formula; symmetry; experiment; method; remark; result
cobalt hafnium tin oxide Co₂HfSnO₆; Pmn2₁; -; r2SCAN+U+rVV10; -; "largest local moment 2.49 Bohr magnetons; spontaneous magnetization 0.00 T; energetic preference for ferromagnetism over the lowest-lying alternative ordering -49 meV per magnetic atom"
Zr-Cr-Ag compound Zr₂CrAg; Fm3̄m; -; r²SCAN; -; "largest local moment 3.51 Bohr magnetons; spontaneous magnetization 0.34 T; magnitude of the spin polarization at the Fermi level 26 %; energetic preference for ferromagnetism over the lowest-lying alternative ordering 156 meV per magnetic atom"
vanadium molybdenum fluoride VMoF₈; P2₁; -; HSE06+D3; the magnetic order is undecided; "largest local moment 1.53 Bohr magnetons; spontaneous magnetization 0.00 T; energetic preference for ferromagnetism over the lowest-lying alternative ordering 0.0 meV per magnetic atom"
ScCoGe; P-62m; -; r²SCAN; the magnetic order is undecided; "largest local moment 1.50 Bohr magnetons; spontaneous magnetization 0.00 T; magnitude of the spin polarization at the Fermi level 0.00 %; energetic preference for ferromagnetism over the lowest-lying alternative ordering -35 meV per magnetic atom"
cobalt nickel boride Co₂NiB₂; Pnnm; -; r²SCAN; -; "largest local moment 1.18 Bohr magnetons; spontaneous magnetization 0.00 T; magnitude of the spin polarization at the Fermi level 0.00 %; energetic preference for ferromagnetism over the lowest-lying alternative ordering -12 meV per magnetic atom"
Sc2Mg3Co3; P21/m; -; r²SCAN; the magnetic order is undecided; "largest local moment 1.74 Bohr magnetons; spontaneous magnetization 0.28 T; magnitude of the spin polarization at the Fermi level 24 %; energetic preference for ferromagnetism over the lowest-lying alternative ordering 0.0 meV per magnetic atom"
BaNiInO4; Pnma; -; r2SCAN+U; -; "largest local moment 0.98 Bohr magnetons; spontaneous magnetization 0.00 T; energetic preference for ferromagnetism over the lowest-lying alternative ordering -64 meV per magnetic atom"
iron aluminum germanide Fe₂Al₅Ge₃; P3m1; -; r²SCAN; the magnetic order is undecided; "largest local moment 2.69 Bohr magnetons; magnitude of the spin polarization at the Fermi level 2 %; energetic preference for ferromagnetism over the lowest-lying alternative ordering 0.0 meV per magnetic atom"
magnesium manganese iron sulfide MgMnFeS₃; Pnma; -; r2SCAN+rVV10; -; "largest local moment 4.07 Bohr magnetons; spontaneous magnetization 0.00 T; energetic preference for ferromagnetism over the lowest-lying alternative ordering -94 meV per magnetic atom"
Mn₄SiSe₂; I4/mmm; -; r²SCAN; -; "largest local moment 3.96 Bohr magnetons; spontaneous magnetization 0.00 T; energetic preference for ferromagnetism over the lowest-lying alternative ordering -344 meV per magnetic atom"
titanium niobium oxide Ti₂NbO₅; P1̄; -; r2SCAN+U; -; "largest local moment 0.60 Bohr magnetons; spontaneous magnetization 0.00 T; energetic preference for ferromagnetism over the lowest-lying alternative ordering -6 meV per magnetic atom"
scandium zirconium nitride Sc₄ZrN₂; P3̄m1; -; r²SCAN; the magnetic order is undecided; "largest local moment 0.43 Bohr magnetons; spontaneous magnetization 0.06 T; magnitude of the spin polarization at the Fermi level 18 %; energetic preference for ferromagnetism over the lowest-lying alternative ordering 0.0 meV per magnetic atom"
PdF2-type cobalt difluoride; -; CoF2 (rutile, P42/mnm): ordered moment 2.57 μB (powder, for Co, neutron diffraction); r2SCAN+U; -; "largest local moment 2.66 Bohr magnetons; spontaneous magnetization 0.00 T; energetic preference for ferromagnetism over the lowest-lying alternative ordering -15 meV per magnetic atom"
Ca2Mn3O8; C2/m; ordered moment 2.5 μB (for Mn, 4 K, neutron powder diffraction); r2SCAN+U; the magnetic order is undecided; "largest local moment 2.64 Bohr magnetons; spontaneous magnetization 0.70 T; energetic preference for ferromagnetism over the lowest-lying alternative ordering 0.0 meV per magnetic atom"
SrCuS₂O₆; P1̄; -; r²SCAN; the magnetic order is undecided; "largest local moment 0.44 Bohr magnetons; spontaneous magnetization 0.04 T; energetic preference for ferromagnetism over the lowest-lying alternative ordering -1 meV per magnetic atom"
manganese aluminum oxide MnAl₂O₅; Cc; -; HSE06; the magnetic order is undecided; "largest local moment 2.52 Bohr magnetons; spontaneous magnetization 0.49 T; energetic preference for ferromagnetism over the lowest-lying alternative ordering 1 meV per magnetic atom"
millerite (NiS); R3m; NiS (B8 (NiAs type), P63/mmc): ordered moment 1.5 μB (for Ni, at 0 K); r2SCAN+rVV10; the magnetic order is undecided; "largest local moment 0.29 Bohr magnetons; spontaneous magnetization 0.00 T; magnitude of the spin polarization at the Fermi level 0.00 %; energetic preference for ferromagnetism over the lowest-lying alternative ordering -1 meV per magnetic atom"
chromium tin fluoride CrSnF₇; P2₁/c; -; r2SCAN+U+rVV10; -; "largest local moment 2.39 Bohr magnetons; spontaneous magnetization 0.00 T; energetic preference for ferromagnetism over the lowest-lying alternative ordering -5 meV per magnetic atom"
Mg-Fe-Al compound MgFeAl₂; Cmcm; -; r²SCAN; -; "largest local moment 1.99 Bohr magnetons; spontaneous magnetization 0.00 T; magnitude of the spin polarization at the Fermi level 0.00 %; energetic preference for ferromagnetism over the lowest-lying alternative ordering -92.6 meV per magnetic atom"
nickel vanadium fluoride NiVF₄; P2/c; -; r2SCAN+U; -; "largest local moment 2.26 Bohr magnetons; spontaneous magnetization 0.00 T; energetic preference for ferromagnetism over the lowest-lying alternative ordering -37 meV per magnetic atom"
europium platinum titanium telluride EuPtTiTe₅; Cmmm; -; r²SCAN; the magnetic order is undecided; "largest local moment 6.80 Bohr magnetons; spontaneous magnetization 0.00 T; magnitude of the spin polarization at the Fermi level 0.00 %; energetic preference for ferromagnetism over the lowest-lying alternative ordering -3 meV per magnetic atom"
NbFeSn; F-43m; -; r²SCAN; -; "largest local moment 1.79 Bohr magnetons; spontaneous magnetization 0.21 T; magnitude of the spin polarization at the Fermi level 100 %; energetic preference for ferromagnetism over the lowest-lying alternative ordering 13 meV per magnetic atom"
strontium scandium iridium oxide SrSc₂IrO₆; Pnma; -; r²SCAN; -; "largest local moment 0.48 Bohr magnetons; spontaneous magnetization 0.00 T; energetic preference for ferromagnetism over the lowest-lying alternative ordering -2 meV per magnetic atom"
vanadium iron silicide VFe₄Si₂; P4₂/mnm; -; r²SCAN; -; "largest local moment 2.27 Bohr magnetons; spontaneous magnetization 1.23 T; magnitude of the spin polarization at the Fermi level 16 %; energetic preference for ferromagnetism over the lowest-lying alternative ordering 17 meV per magnetic atom"